First-principles data

1. Pd2MnPb intermetallic (#225): r²SCAN maximum local moment m_max 4.29 μ_B, magnetisation μ0M 0.76 T, magnitude of the spin polarisation P at the Fermi energy 3 %, energy by which FM order is favored over the best competing order 5 meV per magnetic atom
2. LiInSiTe4 (I-4): r²SCAN ρ 4.80 g/cm3, energy relative to competing phases 32 meV atom⁻¹, cohesive energy of the solid 2.99 eV atom⁻¹
3. HfAuAl intermetallic (#216): r²SCAN ρ 11.01 g/cm3, energy relative to competing phases 20 meV atom⁻¹, cohesive energy of the solid 5.08 eV atom⁻¹
4. uranyl dihydroxide (UO2(OH)2) (#64): r2SCAN+rVV10 V/N 10.5 Å^3/atom [experimental value: UO2(OH)2 (Pbca): volume = 12.59 Å³/atom (diffraction)]
5. thallium arsenic selenide (Tl3AsSe3) (#160): r2SCAN+rVV10 elastic shear modulus 8 GPa, E-modulus 21 GPa
6. CsCrF3 (cesium chromium fluoride) (#140): r2SCAN+U maximum local moment m_max 3.08 μ_B, magnetisation μ0M 0.00 T, energy by which FM order is favored over the best competing order -6 meV per magnetic atom
7. Ca2(CN2)Te (#12): DD-RSH-CAM with spin-orbit coupling theoretical band-gap energy 3.55 eV
8. copper(II) uranate (CuUO4) (#14): r2SCAN+U ρ 7.70 g/cm3, energy relative to competing phases 9 meV atom⁻¹